BLYP predicts that BaPdO3 [P6_3mc] (-1.2% uniaxial deformation along [11-20]) has an energy relative to the unstrained cell of 0.692 meV/atom and a uniaxial stress, positive in tension of -1.117 GPa.
r2SCAN+rVV10 predicts that KVOBr3Cl [P1] (remark: doubtful) has a hole mass (harmonic mean over directions) of 2.151 m_e.
SCAN0 predicts that AgZn2InSe4 [I-42m] (-3% (001) biaxial strain) has a calculated smallest direct gap of 2.362 eV, an energy relative to the unstrained cell of 9.388 meV/atom and a mean in-plane stress, positive in tension of -2.072 GPa.
GGA-PBEsol predicts that SnCu [R-3m] has a volume of 18.2 Å³/atom. Experiment gives SnCu (P63/mmc) a volume of 19.33 Å³/atom (diffraction).